Calculated properties

Task: estimate the PET-OMat-S (machine-learned potential) result for orthorhombic LaYO$_3$ (Pnma).
Answer: V/N 15.5 Å3/atom

Q: What does GGA-PBE give for gallium aluminum nitride (Ga$_2$Al$_3$N$_5$) (I$\bar{4}$m2) (at 6 GPa)?
A: The V/N is 10.8 Å3/atom.

Q: What does PET-OMat-S (machine-learned potential) give for lithium indium oxide (LiInO$_2$) (I4$_1$/amd) (+1.2% equibiaxial strain in (001))?
A: The V/N is 11.5 Å3/atom.

As measured, Pb (Fm-3m) has a volume of 30.32 Å³/atom (diffraction).
Task: estimate the GGA-PBE result for fcc Pb.
Answer: V/N 32.1 Å3/atom